{"formula": "KAcCl4", "sg": "Fd-3m", "xc": "DFT-r2SCAN", "average volume per atom [Å3/atom]": 31.3}
{"formula": "CsGeSbI6", "sg": "P-31c", "xc": "DFT-PBEsol", "formation energy [eV/atom]": -0.80}
{"formula": "rhombohedral Au", "sg": "R-3m, #166", "xc": "OFR2", "average volume per atom [Å3/atom]": 17.2, "expt.": "Au (Fm-3m): volume = 16.96 Å³/atom (diffraction)"}
{"formula": "TiCu3", "sg": "Pm-3m", "xc": "MACE-MPA-0 (machine-learned potential)", "average volume per atom [Å3/atom]": 13.3}
{"formula": "BiNbO4", "sg": "Cmc21", "case": "+1.5% biaxial strain in the (001) plane, other dimensions held", "xc": "DFT-PBEsol", "hole effective mass (harmonic mean over directions) [m0]": 1.400, "strain energy E_s [meV/atom]": 4.402, "average of the two in-plane principal stresses (tension taken as positive) [GPa]": 3.813}
{"formula": "orthorhombic InGaPAs", "sg": "Pmm2, #25", "case": "-0.8% (001) biaxial strain", "xc": "M08-SO", "theoretical bandgap energy [eV]": 2.75}
{"formula": "MgLu2SiO6", "sg": "R-3", "xc": "MACE-MPA-0 (machine-learned potential)", "elastic tensor component C44 [GPa]": 54.86, "Hill-averaged Poisson ratio": 0.240, "v_L (polycrystal) [km/s]": 5.076, "polycrystalline transverse sound velocity [km/s]": 2.969, "elastic-constant Debye temperature T_D [K]": 448.1}
{"formula": "L12 FePd3", "xc": "LAK", "average volume per atom [Å3/atom]": 15.5}